DFT results

crystal & symmetry & functional & bulk modulus [GPa] & experiment \\
\hline
TiCoNi$_2$Si$_8$ & Cmmm, No. 65 & PET-OMat-S (machine-learned potential) & 132 & - \\
W & - & LDA & 338 & bulk modulus 308 GPa (bcc, earlier compression experiment) \\
CsCl-type RhAl & - & PBEsol & 214 & - \\
In$_3$NP$_2$ & P3m1, No. 156 & PBEsol & 77 & - \\
HfZrNbN$_3$ & P3m1, No. 156 & PET-OMat-S (machine-learned potential) & 255 & - \\
IrNi$_3$GeSi$_3$ & Pm, No. 6 & PET-OMat-S (machine-learned potential) & 164 & - \\
Ga2AlN3 & P3m1 & PET-OMAD-S+D3(BJ) (machine-learned potential) & 193 & - \\
SrI$_2$ & Fm$\bar{3}$m, No. 225 & MACE-MPA-0 (machine-learned potential) & 24 & - \\